Computed values

optB88-vdW gives SnS2 (space group Pnnm) (on the lattice of PbS2) (remark: without LO-TO splitting) a highest Γ-point phonon frequency of 432 cm^-1. When unstrained SnS2 (P-3m1) is measured, the highest zone-centre phonon is 339 cm⁻¹ (single crystal, room-temperature far-infrared reflectivity). PET-MAD-S 1.6 (machine-learned potential) gives Al2GaSb3 (space group No. 157) a cell volume per atom of 29.3 Å3/atom. rVV10 gives Ag2TeI6 (space group No. 148) a B0 of 21 GPa. SCAN+rVV10 gives LaNiGe (space group I41md) a mean density of states in a window of roughly ±0.2 eV centred on EF of 0.712 states/eV per atom.